Relaxed structures from a DFT study of interstitial Au in HfSiO4 (I41/amd)

They can include metastable forms and reference structures, such as a clean host or a free molecule. Learned potentials proposed many of the starting structures, and made any amorphous part.

A periodic cell (AuHf16O64Si16, charge -5, atomic moments summing to 1.4 μB), relaxed in r2SCAN with forces of up to 0.25 eV/Å left:
97
Lattice="6.5812 -6.5812 5.9708 6.5812 6.5812 5.9708 -6.5812 -6.5812 5.9708" pbc="T T T"
O 1.223 -2.057 2.723
O -1.199 -1.646 2.651
Hf 3.208 1.66 3.565
Si 0.029 -1.699 3.731
O 3.275 -2.79 4.1
O 3.336 -0.386 4.126
O 0.065 -0.455 4.779
O -0.039 -2.876 4.876
Si 3.3 -1.61 5.2
Hf 0.129 -4.955 5.297
O 4.527 -4.557 5.334
O -1.985 -4.948 5.512
O -4.325 -4.544 5.475
O 2.108 1.614 5.623
O 2.25 -4.991 5.664
O 4.598 1.569 5.863
O 2.083 -1.678 6.291
O 4.504 -1.604 6.295
Si -3.133 -5 6.728
Si 3.655 -5.031 6.696
Hf -0.003 -1.681 6.721
Hf 6.591 -1.654 6.714
Si 3.277 1.606 6.742
Hf 6.569 4.896 6.742
O 5.309 -5.735 7.038
O 0.19 -6.182 7.101
O 6.629 2.818 7.122
O -0.123 -3.762 7.157
O 6.505 -3.615 7.201
O 6.694 0.387 7.166
Au -4.932 -6.269 7.462
O -3.214 -3.615 7.723
O 3.101 -6.182 7.823
O 3.414 -3.762 7.769
O 3.206 0.387 7.824
O 3.219 2.846 7.806
O -2.018 -5.735 7.887
Hf -3.279 -8.268 8.183
Hf 3.294 -8.208 8.208
Si -0.364 -5.031 8.228
Si 6.424 -5 8.197
Hf 3.294 -1.682 8.204
Si 6.613 1.621 8.216
O -1.168 -8.278 8.612
O 1.246 -8.257 8.646
O 1.208 -1.678 8.633
O -1.213 -1.605 8.629
O 5.348 -1.58 8.633
O 7.791 -1.642 8.652
O 5.356 1.635 9.21
O 1.042 -4.991 9.261
O 7.795 1.64 9.342
O 5.276 -4.948 9.413
O 7.616 -4.544 9.45
Hf 3.163 -4.955 9.628
O -1.237 -4.558 9.591
Si 0.026 -8.235 9.711
Si -0.009 -1.61 9.724
Si 6.56 -1.632 9.71
Hf 3.301 1.679 9.728
Hf 9.901 1.693 9.691
O 3.418 -9.362 10.047
O 3.329 -2.875 10.049
O 3.27 -6.982 10.132
O 9.824 -2.837 10.092
O 3.225 -0.454 10.146
O 9.911 -0.416 10.137
O 0.048 -9.419 10.803
O -0.038 -6.997 10.759
O 0.016 -2.79 10.825
O 6.454 -2.781 10.849
O -0.044 -0.386 10.799
O 6.602 -0.402 10.765
Si 3.311 -8.213 11.186
Hf -0.027 -4.889 11.204
Hf 6.57 -4.903 11.169
Si 3.261 -1.698 11.193
Si 9.846 -1.654 11.185
Hf 0.082 -11.502 11.358
O 2.077 -4.941 11.554
O 4.516 -4.946 11.686
O 2.081 -8.223 12.244
O 2.068 -2.056 12.202
O 4.524 -8.162 12.262
O 8.626 -1.677 12.25
O 11.04 -1.697 12.284
O 4.489 -1.645 12.274
Si 3.259 -4.96 12.68
Hf 6.578 -1.628 12.689
O 6.667 -6.194 13.071
O 6.654 -3.735 13.089
O 3.179 -6.194 13.73
O 3.242 -3.764 13.774
Hf 3.281 -8.234 14.181
Si 6.595 -4.975 14.153
O 5.274 -5.012 15.033
O 7.765 -4.967 15.272

A periodic cell (AuHf16O64Si16, charge -4, atomic moments summing to 0.8 μB), relaxed in r2SCAN with forces of up to 0.25 eV/Å left:
97
Lattice="6.5812 -6.5812 5.9708 6.5812 6.5812 5.9708 -6.5812 -6.5812 5.9708" pbc="T T T"
Au 1.646 0.293 1.497
O 1.215 -2.008 2.715
O -1.204 -1.647 2.658
Hf 3.253 1.696 3.616
Si 0.015 -1.719 3.744
O 3.257 -2.785 4.091
O 3.288 -0.379 4.094
O 0.054 -0.463 4.775
O -0.036 -2.893 4.876
Si 3.282 -1.597 5.187
Hf 0.127 -4.966 5.296
O 4.507 -4.511 5.355
O -2.003 -4.943 5.534
O -4.36 -4.648 5.518
O 2.079 1.626 5.641
O 2.244 -5.004 5.658
O 4.539 1.577 5.768
O 2.075 -1.665 6.289
O 4.497 -1.592 6.272
Si 3.637 -5.026 6.702
Hf -0.006 -1.683 6.729
Hf 6.587 -1.634 6.705
Si 3.269 1.611 6.74
Hf 6.557 4.862 6.744
Si -3.122 -4.97 6.772
O 5.303 -5.725 7.023
O 0.188 -6.183 7.096
O 6.602 2.808 7.128
O -0.109 -3.761 7.153
O 6.514 -3.603 7.169
O 6.652 0.395 7.156
O -3.217 -3.6 7.749
O 3.102 -6.185 7.827
O 3.397 -3.763 7.77
O 3.236 0.389 7.82
O 3.253 2.845 7.807
O -2.013 -5.728 7.9
Hf -3.261 -8.301 8.174
Hf 3.289 -8.215 8.216
Si -0.347 -5.026 8.223
Si 6.412 -4.964 8.157
Hf 3.296 -1.686 8.194
Si 6.606 1.613 8.225
O -1.171 -8.271 8.606
O 1.243 -8.255 8.637
O 1.215 -1.668 8.635
O 5.35 -1.596 8.623
O 7.796 -1.63 8.646
O -1.207 -1.593 8.65
O 5.365 1.625 9.242
O 1.047 -5.003 9.266
O 7.805 1.636 9.328
O 5.29 -4.941 9.391
O 7.641 -4.631 9.417
Hf 3.164 -4.967 9.629
O -1.218 -4.516 9.571
Si 0.024 -8.223 9.698
Si 0.007 -1.599 9.735
Si 6.564 -1.637 9.702
Hf 3.309 1.661 9.738
Hf 9.899 1.696 9.7
O 3.331 -2.894 10.043
O 3.38 -9.389 10.073
O 3.281 -6.996 10.129
O 9.822 -2.829 10.107
O 9.921 -0.408 10.145
O 3.234 -0.467 10.151
O 0.05 -9.413 10.784
O -0.047 -6.992 10.752
O 0.03 -2.786 10.832
O 6.487 -2.802 10.827
O 0.002 -0.381 10.828
O 6.593 -0.413 10.764
Si 3.308 -8.219 11.194
Hf -0.027 -4.887 11.196
Hf 6.562 -4.917 11.161
Si 3.274 -1.725 11.18
Si 9.849 -1.642 11.197
Hf 0.03 -11.466 11.297
O 2.068 -4.95 11.568
O 4.507 -4.954 11.655
O 2.079 -2.038 12.205
O 2.076 -8.21 12.25
O 4.523 -8.176 12.27
O 8.63 -1.675 12.258
O 11.045 -1.691 12.288
O 4.494 -1.647 12.266
Si 3.267 -4.968 12.672
Hf 6.584 -1.632 12.68
O 6.637 -6.191 13.079
O 6.619 -3.735 13.092
O 3.223 -6.184 13.743
O 3.278 -3.774 13.772
Hf 3.285 -8.214 14.189
Si 6.607 -4.969 14.157
O 5.345 -5.002 15.143
O 7.797 -4.955 15.256

A periodic cell (AuHf16O64Si16, atomic moments summing to 0.8 μB), relaxed in r2SCAN with forces of up to 0.30 eV/Å left:
97
Lattice="6.5812 -6.5812 5.9708 6.5812 6.5812 5.9708 -6.5812 -6.5812 5.9708" pbc="T T T"
O -1.152 -1.714 2.608
O 1.24 -1.637 2.655
Si 0.027 -1.657 3.73
Hf 3.307 1.637 3.736
O 3.295 -2.864 4.154
O 3.29 -0.429 4.169
O 0.022 -2.874 4.796
O 0.013 -0.443 4.808
Hf 0.022 -4.945 5.227
Si 3.29 -1.654 5.239
O -4.486 -4.925 5.635
O -2.063 -4.94 5.627
O 4.543 -4.917 5.604
O 4.519 1.661 5.642
O 2.109 -4.941 5.676
O 2.089 1.638 5.651
O 2.067 -1.661 6.31
O 4.475 -1.693 6.356
Si -3.271 -4.932 6.716
Si 3.363 -4.933 6.716
Hf 0.012 -1.655 6.722
Hf 6.567 -1.663 6.73
Si 3.308 1.62 6.716
Hf 6.608 4.93 6.713
O 6.602 -6.163 7.139
O 0.007 -6.139 7.13
O -0.061 -3.711 7.074
O 6.635 -3.731 7.146
O 6.618 0.427 7.131
O 6.615 2.846 7.134
O -3.272 -6.153 7.79
O 3.518 -6.15 7.774
O -3.284 -3.725 7.805
O 3.362 -3.721 7.805
O 3.31 0.409 7.79
O 3.337 2.827 7.797
Hf 3.414 -8.306 8.167
Hf -3.307 -8.222 8.208
Si -0.02 -4.882 8.189
Si 6.642 -4.944 8.212
Hf 3.297 -1.646 8.209
Si 6.612 1.632 8.221
O 1.041 -8.77 8.545
O -1.288 -8.25 8.599
O 1.226 -1.664 8.634
O 5.386 -1.642 8.634
O 7.821 -1.643 8.614
O -1.208 -1.66 8.653
O 1.199 -4.537 9.247
O -1.204 -4.95 9.3
O 7.848 -4.97 9.293
O 5.448 -4.882 9.312
O 5.385 1.632 9.286
O 7.824 1.635 9.303
Au 1.621 -6.773 9.396
Si -0.129 -8.347 9.722
Hf 3.438 -4.835 9.727
Si 0.013 -1.659 9.715
Si 6.613 -1.643 9.701
Hf 3.306 1.65 9.706
Hf 9.898 1.649 9.701
O 3.334 -9.42 10.103
O 9.859 -2.863 10.123
O 3.332 -2.817 10.114
O 3.293 -0.402 10.116
O 9.883 -0.425 10.119
O 3.777 -6.973 10.23
O -0.064 -9.499 10.848
O 6.63 -2.861 10.781
O -0.025 -2.848 10.827
O 0.026 -0.436 10.785
O 6.614 -0.433 10.784
O -0.325 -7.102 10.869
Hf 0.027 -11.545 11.197
Si 3.382 -8.22 11.208
Hf 6.609 -4.957 11.198
Hf -0.018 -4.908 11.227
Si 3.306 -1.608 11.195
Si 9.875 -1.642 11.195
O 2.093 -4.928 11.598
O 4.531 -4.846 11.624
O 2.097 -8.174 12.221
O 4.534 -8.317 12.348
O 11.114 -1.674 12.253
O 2.087 -1.638 12.265
O 4.519 -1.628 12.262
O 8.685 -1.624 12.312
Si 3.304 -4.92 12.69
Hf 6.571 -1.709 12.675
O 6.531 -3.793 13.031
O 6.593 -6.188 13.104
O 3.329 -6.15 13.753
O 3.275 -3.711 13.775
Hf 3.309 -8.23 14.179
Si 6.595 -4.959 14.167
O 7.816 -4.961 15.244
O 5.384 -4.938 15.248

A periodic cell (AuHf16O64Si16, atomic moments summing to 0.8 μB), relaxed in r2SCAN with forces of up to 0.25 eV/Å left:
97
Lattice="6.5812 -6.5812 5.9708 6.5812 6.5812 5.9708 -6.5812 -6.5812 5.9708" pbc="T T T"
O -1.164 -1.67 2.615
O 1.244 -1.62 2.631
Si 0.036 -1.635 3.71
Hf 3.256 1.639 3.715
O 3.275 -2.863 4.123
O 3.301 -0.435 4.123
O 0.012 -2.847 4.775
O -0.004 -0.415 4.781
Hf -0.064 -4.907 5.191
Si 3.286 -1.65 5.205
O -2.16 -4.875 5.547
O -4.555 -4.925 5.619
O 4.493 -4.877 5.567
O 2.06 1.637 5.627
O 4.493 1.615 5.628
O 2.053 -4.972 5.662
O 2.063 -1.644 6.278
O 4.484 -1.642 6.303
Si -3.325 -4.931 6.682
Si 3.324 -4.926 6.684
Hf -0.002 -1.602 6.694
Hf 6.57 -1.641 6.691
Si 3.281 1.6 6.696
Hf 6.584 4.952 6.691
O -0.504 -5.977 6.987
O 6.552 -6.142 7.121
O 6.565 -3.71 7.137
O -0.058 -3.625 7.074
O 6.584 0.431 7.106
O 6.589 2.86 7.115
O 3.615 -6.162 7.716
O -3.323 -6.152 7.759
O -3.308 -3.722 7.768
O 3.283 -3.732 7.788
O 3.257 0.397 7.778
O 3.336 2.803 7.785
Hf 3.402 -8.348 8.194
Hf -3.285 -8.225 8.192
Au 1.403 -6.567 8.235
Si 6.565 -4.928 8.2
Si -0.142 -4.793 8.178
Hf 3.277 -1.651 8.188
Si 6.582 1.638 8.19
O -1.196 -8.265 8.583
O -1.228 -1.629 8.619
O 1.207 -1.621 8.622
O 5.356 -1.625 8.607
O 7.795 -1.636 8.592
O 1.284 -8.751 8.78
O -1.29 -4.863 9.312
O 5.372 -4.891 9.307
O 7.784 -4.944 9.272
O 5.359 1.624 9.263
O 7.791 1.643 9.275
O 1.095 -4.514 9.355
Si -0.004 -8.296 9.7
Hf 3.325 -4.895 9.708
Si -0.015 -1.622 9.696
Si 6.582 -1.631 9.67
Hf 3.266 1.64 9.685
Hf 9.855 1.638 9.687
O 3.414 -9.452 10.105
O 3.386 -7.008 10.107
O 3.308 -2.85 10.099
O 9.856 -2.874 10.078
O 3.278 -0.423 10.102
O 9.867 -0.44 10.121
O 6.57 -2.856 10.744
O -0.127 -9.455 10.835
O -0.001 -7.036 10.762
O -0.059 -2.802 10.819
O -0.016 -0.399 10.766
O 6.591 -0.436 10.775
Hf -0.025 -11.505 11.179
Si 3.325 -8.23 11.176
Hf -0.028 -4.894 11.187
Hf 6.574 -4.93 11.176
Si 9.862 -1.678 11.177
Si 3.271 -1.637 11.173
O 2.072 -4.963 11.572
O 4.489 -4.922 11.593
O 2.077 -8.251 12.22
O 4.481 -1.665 12.249
O 2.06 -1.645 12.246
O 4.511 -8.209 12.284
O 8.649 -1.755 12.254
O 11.086 -1.71 12.253
Hf 6.522 -1.68 12.626
Si 3.27 -4.944 12.673
O 6.527 -3.733 13.034
O 6.576 -6.136 13.079
O 3.26 -3.721 13.741
O 3.275 -6.157 13.753
Hf 3.288 -8.234 14.161
Si 6.562 -4.918 14.154
O 5.341 -4.924 15.217
O 7.776 -4.929 15.234

A periodic cell (AuHf16O64Si16, charge -1), relaxed in r2SCAN with forces of up to 0.35 eV/Å left:
97
Lattice="6.5812 -6.5812 5.9708 6.5812 6.5812 5.9708 -6.5812 -6.5812 5.9708" pbc="T T T"
O -1.199 -1.661 2.649
O 1.226 -1.632 2.642
Si 0.019 -1.65 3.729
Hf 3.277 1.723 3.73
O 3.222 -2.852 4.082
O 3.353 -0.42 4.17
O 0.016 -2.847 4.827
O 0.012 -0.429 4.805
Hf -0.001 -4.935 5.204
Si 3.315 -1.685 5.209
O 4.33 2.215 5.466
O -4.499 -4.95 5.644
O -2.064 -4.938 5.643
O 4.5 -4.913 5.644
O 2.005 1.665 5.603
O 2.068 -4.918 5.654
O 4.542 -2.054 6.22
O 2.112 -1.622 6.309
Si -3.277 -4.942 6.718
Si 3.286 -4.914 6.723
Hf 6.715 -1.741 6.712
Hf 0.027 -1.64 6.718
Si 3.202 1.733 6.705
Hf 6.593 4.914 6.713
Au 4.901 0.227 6.774
O 0.005 -6.162 7.117
O 6.563 -6.187 7.128
O 6.629 -3.774 7.116
O -0.012 -3.718 7.134
O 6.612 2.834 7.119
O 7.219 0.37 7.256
O -3.279 -6.157 7.793
O 3.302 -6.14 7.792
O -3.258 -3.716 7.787
O 3.239 -3.724 7.832
O 3.255 2.921 7.825
O 2.768 0.573 7.945
Hf -3.275 -8.212 8.214
Hf 3.311 -8.205 8.2
Si 6.583 -4.976 8.207
Si -0.003 -4.947 8.198
Hf 3.271 -1.644 8.229
Si 6.625 1.592 8.198
O -1.19 -8.234 8.647
O 1.243 -8.231 8.593
O 5.376 -1.775 8.639
O 7.812 -1.752 8.621
O 1.216 -1.677 8.62
O -1.213 -1.649 8.631
O -1.206 -4.969 9.291
O 7.791 -4.958 9.28
O 1.219 -4.934 9.268
O 5.361 -4.938 9.275
O 5.391 1.632 9.309
O 7.793 1.735 9.355
Si 0.054 -8.228 9.699
Hf 3.288 -4.919 9.7
Si 6.598 -1.697 9.7
Si 0.007 -1.639 9.699
Hf 3.237 1.666 9.701
Hf 9.848 1.669 9.692
O 9.777 -2.754 10.018
O 3.333 -9.429 10.113
O 3.311 -6.998 10.118
O 3.297 -2.844 10.115
O 3.342 -0.426 10.111
O 9.874 -0.376 10.114
O 0.079 -9.441 10.783
O 0.145 -7.012 10.762
O 6.594 -2.88 10.811
O 0.036 -2.844 10.78
O 6.608 -0.452 10.751
O 0.013 -0.419 10.765
Hf -0.014 -11.515 11.196
Si 3.352 -8.22 11.185
Hf 0.019 -4.901 11.178
Hf 6.562 -4.947 11.197
Si 3.314 -1.633 11.199
Si 9.875 -1.612 11.171
O 2.103 -4.861 11.546
O 4.508 -4.93 11.605
O 11.101 -1.609 12.245
O 2.154 -8.288 12.276
O 4.559 -8.201 12.265
O 2.087 -1.62 12.264
O 4.527 -1.645 12.281
O 8.671 -1.631 12.262
Si 3.279 -4.92 12.672
Hf 6.602 -1.654 12.686
O 6.556 -6.154 13.129
O 6.574 -3.72 13.109
O 3.275 -3.7 13.742
O 3.321 -6.134 13.753
Hf 3.301 -8.198 14.17
Si 6.558 -4.925 14.198
O 5.326 -4.921 15.26
O 7.712 -4.834 15.342

A periodic cell (AuHf16O64Si16, charge -1), relaxed in r2SCAN with forces of up to 0.22 eV/Å left:
97
Lattice="6.5812 -6.5812 5.9708 6.5812 6.5812 5.9708 -6.5812 -6.5812 5.9708" pbc="T T T"
O -1.211 -1.662 2.646
O 1.213 -1.969 2.71
Si -0.003 -1.71 3.738
Hf 3.346 1.682 3.731
O 3.246 -0.415 4.121
O 3.318 -2.837 4.15
O 0.031 -0.443 4.767
O -0.065 -2.874 4.867
Hf 0.008 -4.934 5.233
Si 3.281 -1.617 5.222
O 4.446 -4.807 5.544
O -4.411 -4.611 5.529
O -2.038 -4.879 5.584
O 2.06 -4.923 5.641
O 4.501 1.626 5.644
O 2.074 1.645 5.659
O 2.068 -1.645 6.304
O 4.505 -1.597 6.294
Si -3.208 -4.854 6.715
Si 3.3 -4.917 6.698
Hf -0.01 -1.641 6.713
Hf 6.585 -1.644 6.716
Si 3.288 1.642 6.728
Hf 6.486 4.863 6.693
O 5.895 -6.018 7.103
O 6.612 -3.69 7.132
O 6.608 0.412 7.134
O 6.517 2.816 7.102
Au -4.895 -6.488 7.24
O 0.033 -6.14 7.159
O -0.008 -3.707 7.153
O 3.252 -6.135 7.778
O 3.318 -3.703 7.774
O -3.299 -3.639 7.804
O 3.292 0.428 7.811
O 3.289 2.869 7.794
O -2.663 -5.944 7.898
Hf -3.236 -8.283 8.235
Hf 3.293 -8.203 8.211
Si 0.015 -4.917 8.236
Si 6.54 -4.934 8.205
Hf 3.292 -1.638 8.213
Si 6.58 1.628 8.208
O -1.189 -8.244 8.627
O 1.233 -8.223 8.635
O 1.213 -1.654 8.636
O -1.223 -1.608 8.62
O 5.366 -1.619 8.618
O 7.795 -1.626 8.64
O 1.254 -4.915 9.291
O 5.367 1.63 9.277
O 7.796 1.655 9.285
O 5.368 -4.871 9.354
O -1.127 -4.809 9.391
O 7.754 -4.794 9.369
Si 0.018 -8.219 9.707
Hf 3.313 -4.925 9.694
Si -0.013 -1.627 9.703
Si 6.57 -1.632 9.71
Hf 3.292 1.687 9.713
Hf 9.87 1.668 9.701
O 3.38 -2.863 10.048
O 3.346 -9.377 10.066
O 3.301 -6.976 10.113
O 9.862 -2.838 10.118
O 9.861 -0.407 10.13
O 3.229 -0.431 10.172
O -0.016 -9.427 10.784
O 0.004 -6.995 10.77
O -0.064 -2.842 10.781
O 6.551 -2.821 10.816
O -0.013 -0.416 10.79
O 6.566 -0.412 10.786
Hf -0.039 -11.488 11.203
Si 3.297 -8.198 11.185
Hf 0.021 -4.924 11.201
Hf 6.591 -4.918 11.183
Si 3.279 -1.711 11.187
Si 9.829 -1.631 11.193
O 2.087 -4.924 11.615
O 4.516 -4.934 11.625
O 2.066 -2.08 12.192
O 2.069 -8.195 12.252
O 4.503 -8.195 12.274
O 11.031 -1.671 12.277
O 4.483 -1.631 12.287
O 8.619 -1.629 12.27
Si 3.301 -4.935 12.692
Hf 6.565 -1.631 12.696
O 6.585 -6.155 13.091
O 6.584 -3.712 13.111
O 3.274 -6.152 13.766
O 3.365 -3.751 13.807
Hf 3.279 -8.197 14.18
Si 6.589 -4.941 14.175
O 5.376 -4.952 15.257
O 7.8 -4.949 15.251

A periodic cell (AuHf16O64Si16, charge -2, atomic moments summing to 0.8 μB), relaxed in r2SCAN with forces of up to 0.27 eV/Å left:
97
Lattice="6.5812 -6.5812 5.9708 6.5812 6.5812 5.9708 -6.5812 -6.5812 5.9708" pbc="T T T"
O 1.177 -1.202 2.365
O -1.072 -1.722 2.689
Si 0.326 -1.709 3.735
Hf 3.304 1.659 3.708
O 1.983 -2.362 4.057
O 3.278 -0.301 4.172
Au 4.622 -3.119 4.407
O 0.126 -0.446 4.801
O -0.198 -2.868 4.863
Hf -0.028 -4.896 5.227
Si 3.126 -1.621 5.163
O -4.501 -4.918 5.635
O -2.075 -4.949 5.626
O 2.062 -4.928 5.63
O 2.083 1.703 5.627
O 4.445 -5.433 5.655
O 4.527 1.689 5.672
O 2.067 -1.61 6.421
O 4.441 -1.387 6.369
Si 3.294 -5.023 6.703
Si -3.287 -4.934 6.701
Hf -0.008 -1.647 6.694
Hf 6.558 -1.59 6.71
Si 3.287 1.674 6.721
Hf 6.611 5.005 6.696
O 0.041 -6.109 7.094
O 6.516 -6.068 7.068
O -0.005 -3.701 7.147
O 6.506 -3.66 7.107
O 6.59 0.462 7.128
O 6.629 2.894 7.144
O 3.373 -3.748 7.724
O -3.235 -6.13 7.783
O -3.276 -3.704 7.763
O 3.23 0.485 7.827
O 3.288 2.889 7.805
O 3.243 -6.169 7.863
Hf 3.449 -8.229 8.245
Si 0.016 -4.925 8.206
Si 6.567 -4.893 8.178
Hf 3.303 -1.617 8.176
Si 6.543 1.67 8.205
Hf -3.357 -8.187 8.287
O 1.361 -8.132 8.568
O -1.048 -8.031 8.552
O 1.224 -1.662 8.641
O 7.792 -1.656 8.605
O -1.218 -1.636 8.613
O 5.375 -1.623 8.626
O 7.805 -4.879 9.235
O -1.197 -4.926 9.286
O 1.237 -4.907 9.276
O 5.381 -4.947 9.296
O 7.731 1.622 9.307
O 5.319 1.65 9.26
Si 0.173 -8.085 9.651
Hf 3.309 -4.927 9.691
Si 0 -1.656 9.69
Si 6.589 -1.648 9.701
Hf 9.77 1.478 9.68
Hf 3.262 1.653 9.709
O 3.321 -9.43 10.138
O 3.352 -6.993 10.141
O 3.356 -2.869 10.069
O 9.92 -2.889 10.106
O 9.819 -0.523 10.057
O 3.315 -0.426 10.113
O 0.341 -9.302 10.744
O 0.056 -6.921 10.777
O -0.028 -2.877 10.754
O 6.6 -2.873 10.768
O 0.023 -0.462 10.778
O 6.59 -0.428 10.773
Hf -0.034 -11.556 11.179
Si 3.308 -8.21 11.21
Hf 6.603 -4.967 11.172
Hf 0.009 -4.887 11.208
Si 3.336 -1.666 11.174
Si 9.892 -1.687 11.194
O 2.091 -4.892 11.587
O 4.526 -4.919 11.642
O 2.087 -1.721 12.185
O 8.674 -1.659 12.241
O 2.092 -8.179 12.29
O 4.501 -8.181 12.305
O 4.541 -1.667 12.259
O 11.103 -1.668 12.282
Si 3.283 -4.902 12.694
Hf 6.617 -1.626 12.674
O 6.651 -6.157 13.036
O 6.572 -3.714 13.133
O 3.216 -6.156 13.734
O 3.237 -3.718 13.813
Si 6.588 -4.983 14.15
Hf 3.287 -8.237 14.152
O 5.346 -5.221 15.154
O 7.779 -4.93 15.254

A periodic cell (AuHf16O64Si16, charge -5), relaxed in r2SCAN with forces of up to 0.14 eV/Å left:
97
Lattice="6.5812 -6.5812 5.9708 6.5812 6.5812 5.9708 -6.5812 -6.5812 5.9708" pbc="T T T"
O 1.167 -1.73 2.647
Si -0.233 -1.552 3.653
Hf 3.415 1.592 3.66
O -1.858 -2.068 3.823
O 3.273 -2.898 4.138
O 3.275 -0.464 4.111
O 0.177 -2.878 4.798
O 0.101 -0.476 4.896
Hf 0.075 -4.963 5.177
Si 3.314 -1.675 5.199
O 2.168 -5.064 5.57
O -4.415 -4.99 5.573
O 4.52 -4.952 5.619
O -2.033 -4.842 5.563
O 4.531 1.598 5.601
O 2.108 1.567 5.656
O 4.568 -1.638 6.22
O 2.152 -1.636 6.322
Si -3.222 -4.979 6.664
Hf 0.061 -1.724 6.65
Hf 6.676 -1.64 6.682
Si 3.327 1.594 6.698
Hf 6.619 5.036 6.691
O 6.978 -6.055 6.946
Si 3.294 -5.15 6.871
O -0.173 -6.175 6.99
O 6.702 -3.704 7.009
O 0.194 -3.8 7.09
O 6.651 0.45 7.096
O 6.573 2.889 7.16
O -3.204 -6.218 7.714
O 3.314 -3.692 7.742
O -3.214 -3.791 7.771
O 3.348 0.402 7.785
O 3.332 2.811 7.777
O 2.018 -5.763 7.932
Hf -3.355 -8.286 8.203
Si 0.335 -5.064 8.155
Hf 3.369 -1.691 8.168
Si 6.626 1.642 8.196
Hf 3.126 -8.324 8.261
Au 4.929 -6.381 8.279
Si 6.615 -4.803 8.268
O 1.068 -8.208 8.531
O 5.406 -1.498 8.51
O -1.187 -1.751 8.588
O 7.818 -1.775 8.586
O 1.261 -1.658 8.63
O -1.319 -8.226 8.65
O -1.073 -5.069 9.201
O 7.956 -4.976 9.254
O 5.406 1.635 9.262
O 7.856 1.586 9.252
O 5.91 -3.662 9.393
O 1.142 -4.532 9.544
Si -0.077 -8.212 9.68
Hf 3.132 -4.916 9.68
Si 6.558 -1.981 9.663
Si 0.017 -1.673 9.67
Hf 3.304 1.661 9.684
Hf 9.933 1.585 9.767
O 2.705 -9.537 10.106
O 9.881 -2.941 10.099
O 3.319 -2.839 10.08
O 9.956 -0.518 10.086
O 3.331 -0.413 10.129
O 2.962 -6.982 10.166
O -0.035 -9.435 10.73
O 6.512 -0.583 10.683
O -0.014 -0.421 10.709
O 0.045 -6.994 10.751
O -0.028 -2.814 10.822
Si 3.408 -8.329 11.033
O 7.095 -2.813 11.04
Hf 6.659 -4.9 11.12
Hf 0.049 -11.511 11.184
Hf 0.012 -4.875 11.21
Si 9.942 -1.723 11.19
Si 3.328 -1.649 11.17
O 4.543 -4.958 11.517
O 2.093 -4.896 11.698
O 11.169 -1.903 12.21
O 4.542 -1.751 12.228
O 2.174 -8.267 12.276
O 4.526 -8.307 12.274
O 2.122 -1.683 12.254
O 8.772 -1.527 12.317
Hf 6.598 -1.627 12.62
Si 3.377 -4.967 12.673
O 6.569 -6.222 13.114
O 6.548 -3.767 13.123
O 3.387 -6.191 13.741
O 3.375 -3.757 13.761
Hf 3.31 -8.276 14.108
Si 6.583 -5.002 14.162
O 7.816 -5.021 15.216
O 5.386 -4.966 15.259

A periodic cell (AuHf16O64Si16, charge -1), relaxed in r2SCAN with forces of up to 0.28 eV/Å left:
97
Lattice="6.5812 -6.5812 5.9708 6.5812 6.5812 5.9708 -6.5812 -6.5812 5.9708" pbc="T T T"
O 1.165 -1.205 2.367
O -1.075 -1.726 2.689
Si 0.314 -1.704 3.747
Hf 3.305 1.645 3.715
O 1.964 -2.337 4.072
O 3.317 -0.328 4.159
Au 4.523 -3.088 4.262
O 0.109 -0.44 4.812
O -0.208 -2.867 4.869
Hf -0.026 -4.893 5.237
Si 3.105 -1.612 5.184
O 4.532 -5.208 5.649
O -4.502 -4.954 5.646
O -2.074 -4.953 5.628
O 2.088 -4.953 5.615
O 2.084 1.679 5.63
O 4.527 1.682 5.662
O 2.054 -1.571 6.437
O 4.437 -1.434 6.364
Si 3.313 -4.985 6.699
Si -3.275 -4.944 6.708
Hf -0.02 -1.642 6.705
Hf 6.546 -1.592 6.719
Si 3.293 1.67 6.719
Hf 6.601 4.986 6.705
O 0.046 -6.11 7.092
O 6.535 -6.072 7.06
O 6.529 -3.677 7.091
O 6.581 0.457 7.124
O 6.624 2.887 7.134
O 0.002 -3.7 7.15
O 3.342 -3.733 7.738
O 3.292 -6.164 7.822
O -3.238 -6.145 7.782
O -3.277 -3.715 7.767
O 3.255 0.483 7.829
O 3.302 2.889 7.796
Hf -3.391 -8.188 8.235
Hf 3.448 -8.227 8.246
Si 0.019 -4.928 8.206
Si 6.575 -4.898 8.181
Hf 3.299 -1.617 8.187
Si 6.533 1.668 8.196
O 1.367 -8.156 8.594
O -1.049 -8.031 8.554
O 1.224 -1.661 8.649
O -1.22 -1.622 8.628
O 5.382 -1.632 8.623
O 7.8 -1.644 8.612
O 7.811 -4.889 9.239
O -1.195 -4.93 9.286
O 1.239 -4.927 9.275
O 5.383 -4.943 9.288
O 7.721 1.619 9.301
O 5.324 1.651 9.264
Hf 9.722 1.469 9.649
Si 0.164 -8.112 9.656
Hf 3.31 -4.931 9.686
Si 0.005 -1.655 9.695
Si 6.592 -1.648 9.704
Hf 3.289 1.649 9.701
O 3.312 -9.444 10.141
O 3.357 -7 10.133
O 3.35 -2.874 10.079
O 9.914 -2.889 10.107
O 9.858 -0.506 10.08
O 3.322 -0.429 10.114
O 0.228 -9.381 10.729
O 0.059 -6.962 10.791
O -0.025 -2.87 10.764
O 6.601 -2.873 10.771
O 0.041 -0.443 10.777
O 6.587 -0.426 10.775
Hf 0.04 -11.575 11.198
Si 3.303 -8.217 11.206
Hf 6.598 -4.964 11.175
Hf 0.009 -4.901 11.193
Si 3.34 -1.668 11.173
Si 9.891 -1.691 11.199
O 2.085 -4.922 11.576
O 4.522 -4.916 11.635
O 2.095 -1.701 12.199
O 8.676 -1.662 12.247
O 2.073 -8.207 12.274
O 4.487 -8.189 12.313
O 4.535 -1.674 12.271
O 11.108 -1.642 12.275
Si 3.275 -4.916 12.678
Hf 6.619 -1.622 12.675
O 6.604 -6.147 13.073
O 6.595 -3.704 13.133
O 3.236 -6.163 13.737
O 3.188 -3.727 13.786
Hf 3.288 -8.253 14.152
Si 6.607 -4.955 14.163
O 5.382 -5.076 15.232
O 7.804 -4.944 15.261
